| Formula | Symmetry | Case | Functional | Remark | Result | observed |
|---|---|---|---|---|---|---|
| magnesium scandium oxide Mg₃Sc₆O | R3̄m, No. 166 | neutral Sc_{Mg}, 40-atom host supercell | r²SCAN+rVV10 | - | density of electronic states g(E) within roughly 0.4 eV on either side of the Fermi level 1.238 states/eV per atom | - |
| Ti-Nb-Mo compound TiNb₂Mo₆ | P3̄1m, No. 162 | - | GGA-PBEsol | - | density of electronic states g(E) within roughly 0.4 eV on either side of the Fermi level 0.705 states/eV per atom | - |
| Ti4Nb3Pd | Pmmm | neutral Nb vacancy (8-fold site), 32-atom cell | GGA-PBEsol | - | density of electronic states g(E) within roughly 0.4 eV on either side of the Fermi level 1.352 states/eV per atom | - |
| La2CoRh3Pt6 | C2/m | - | r²SCAN | not the ground state | density of electronic states g(E) within roughly 0.4 eV on either side of the Fermi level 0.746 states/eV per atom; spin polarization near E_F -6.53 %; Voigt–Reuss–Hill shear modulus 65.03 GPa; polycrystalline Young's modulus (Hill) 173.7 GPa; maximum site-projected spin moment 2.026 μB; energy of mixing ΔE_mix (reference states: LaRh₂Pt₃ and LaCo₂Pt₃, both in space group Cmmm) 8.585 meV atom⁻¹ | - |
| Sc3Ge2 | R-3 | - | HSE | - | density of electronic states g(E) within roughly 0.4 eV on either side of the Fermi level 0.473 states/eV per atom | - |
| Sc₄Ge₂O | I4/mmm, No. 139 | - | HSE | - | density of electronic states g(E) within roughly 0.4 eV on either side of the Fermi level 0.632 states/eV per atom | - |
| manganese cobalt antimonide MnCoSb | Fm3̄m, No. 225 | Ge_{Sb} (site 1 of 2), substituted fraction x = 1/8 | DFT-LDA | - | density of electronic states g(E) within roughly 0.4 eV on either side of the Fermi level 0.527 states/eV per atom; spin polarization near E_F 8.98 %; net μ_spin per cell 28.98 μB; maximum site-projected spin moment 3.347 μB | - |
| Ti₂InN MAX phase | - | Co_{Ti}, substituted fraction x = 1/16 | GGA-PBEsol | - | density of electronic states g(E) within roughly 0.4 eV on either side of the Fermi level 0.545 states/eV per atom; spin polarization near E_F -6.26 %; net μ_spin per cell 1.987 μB; maximum site-projected spin moment 1.342 μB | - |
| yttrium disilicide (YSi₂) | P6/mmm, No. 191 | Sn_{Si}, substituted fraction x = 1/16 | N12 | - | density of electronic states g(E) within roughly 0.4 eV on either side of the Fermi level 0.512 states/eV per atom | - |
| zirconium palladium phosphide ZrPd₂P₂ | P3̄m1, No. 164 | neutral Cᵢ, 30-atom host supercell | HISS | - | density of electronic states g(E) within roughly 0.4 eV on either side of the Fermi level 0.416 states/eV per atom | - |
| Pt-Cu-Zn compound PtCu₃Zn₄ | Pmma, No. 51 | Ga_{Zn} (site 2 of 2), substituted fraction x = 1/16 | HSE | - | density of electronic states g(E) within roughly 0.4 eV on either side of the Fermi level 0.238 states/eV per atom | - |
| scandium zirconium nitride Sc₃Zr₅N₈ | R3̄m, No. 166 | C_{N} (next to 3 Sc and 3 Zr), substituted fraction x = 1/16 | r²SCAN+rVV10 | - | density of electronic states g(E) within roughly 0.4 eV on either side of the Fermi level 0.246 states/eV per atom | - |
| zirconium titanium niobium nitride ZrTi₄NbN₆ | P3m1, No. 156 | neutral Oᵢ, 48-atom host supercell | r²SCAN | - | density of electronic states g(E) within roughly 0.4 eV on either side of the Fermi level 0.368 states/eV per atom | - |
| Zr₄V₂C₃N₃ | P3m1, No. 156 | - | r²SCAN | doubtful | density of electronic states g(E) within roughly 0.4 eV on either side of the Fermi level 0.406 states/eV per atom; spin polarization near E_F 16.77 %; maximum site-projected spin moment 1.585 μB | - |
| Fe-Pt compound Fe₃Pt | R3̄m, No. 166 | - | OFR2 | - | density of electronic states g(E) within roughly 0.4 eV on either side of the Fermi level 0.675 states/eV per atom; spin polarization near E_F -50.29 %; maximum site-projected spin moment 2.818 μB | Fe3Pt (Pm-3m): ordered moment = 2.7 μB (for Fe) |
| 6R-tantalum disulfide | - | Mg_{Ta} (site 1 of 2), substituted fraction x = 1/8 | HSE | - | density of electronic states g(E) within roughly 0.4 eV on either side of the Fermi level 0.297 states/eV per atom | - |
| niobium trisulfide-I | P1̄, No. 2 | Zr_{Nb} (site 2 of 2), 12.5% Zr-doped | rVV10 | - | density of electronic states g(E) within roughly 0.4 eV on either side of the Fermi level 0.232 states/eV per atom | - |
| B2 TiRu | Pm3̄m, No. 221 | Zn_{Ru}, substituted fraction x = 1/16 | optB88-vdW | - | density of electronic states g(E) within roughly 0.4 eV on either side of the Fermi level 0.386 states/eV per atom | - |
| Sc-Ni-Zn compound Sc₆NiZn₅ | Cmmm, No. 65 | neutral V_{Sc} (next to 1 Ni, 6 Sc and 7 Zn), 36-atom host supercell | HSE | - | density of electronic states g(E) within roughly 0.4 eV on either side of the Fermi level 0.526 states/eV per atom | - |
| tantalum aluminum sulfide Ta₄AlS₈ | F4̄3m, No. 216 | Br_{S} (3-fold site), 12.5% Br-doped | r²SCAN | - | density of electronic states g(E) within roughly 0.4 eV on either side of the Fermi level 0.149 states/eV per atom | - |
| Mg-Rh-In compound Mg₂Rh₃In | P4/mmm, No. 123 | Sn_{In}, substituted fraction x = 1/4 | GGA-PBEsol | - | density of electronic states g(E) within roughly 0.4 eV on either side of the Fermi level 0.456 states/eV per atom | - |
| titanium vanadium carbide TiVC | I4̄m2, No. 119 | neutral v_{C} (next to 2 Ti and 4 V), 30-atom host supercell | DFT-LDA | doubtful: the average over energy may be far from the value at the Fermi level itself, and can even change the other way | density of electronic states g(E) within roughly 0.4 eV on either side of the Fermi level 0.717 states/eV per atom | - |
| Ti-Fe-Ir compound Ti₂FeIr | Fm3̄m, No. 225 | neutral Oᵢ, 32-atom host supercell | r²SCAN | - | density of electronic states g(E) within roughly 0.4 eV on either side of the Fermi level 0.525 states/eV per atom; spin polarization near E_F 30.47 %; net μ_spin per cell 7.415 μB; maximum site-projected spin moment 1.994 μB | - |
| Ba2Mg3Al | R-3m | - | SCAN+rVV10 | - | density of electronic states g(E) within roughly 0.4 eV on either side of the Fermi level 0.773 states/eV per atom | - |
| Mo-Ir-Pt compound Mo₂Ir₅Pt | Amm2, No. 38 | - | GGA-PBEsol | - | density of electronic states g(E) within roughly 0.4 eV on either side of the Fermi level 0.728 states/eV per atom | - |
| W-Mo-Ru compound W₃MoRu₁₂ | Pmm2, No. 25 | neutral Ru_{W} (site 1 of 3), 32-atom host supercell | r²SCAN+SOC | - | density of electronic states g(E) within roughly 0.4 eV on either side of the Fermi level 0.892 states/eV per atom | - |
| SrRu2GeP | I4mm | Ca substituting for Sr, 11.1% Ca | BEEF-vdW | - | density of electronic states g(E) within roughly 0.4 eV on either side of the Fermi level 0.478 states/eV per atom | - |
| V-Pd-Ag compound VPd₂Ag | P4/mmm, No. 123 | Pt_{Pd}, substituted fraction x = 1/16 | GGA-PBEsol | - | density of electronic states g(E) within roughly 0.4 eV on either side of the Fermi level 0.850 states/eV per atom | - |
| Mg-In-Ga compound Mg₂In₄Ga | P1, No. 1 | Sn_{In} (site 8 of 8), substituted fraction x = 1/16 | HSE | - | density of electronic states g(E) within roughly 0.4 eV on either side of the Fermi level 0.364 states/eV per atom | - |
| Pt₅SSe₉ | P3m1, No. 156 | neutral Seᵢ, 45-atom host supercell | r²SCAN+D3(BJ) | doubtful | density of electronic states g(E) within roughly 0.4 eV on either side of the Fermi level 0.204 states/eV per atom | - |
| scandium hafnium nitride ScHf₅N₅ | P1̄, No. 2 | P_{N} (site 2 of 3), substituted fraction x = 1/15 | vdW-DF-cx | - | density of electronic states g(E) within roughly 0.4 eV on either side of the Fermi level 0.329 states/eV per atom | - |
| La₂SeSTe₄ | - | sheet | EV93 | - | density of electronic states g(E) within roughly 0.4 eV on either side of the Fermi level 0.178 states/eV per atom | - |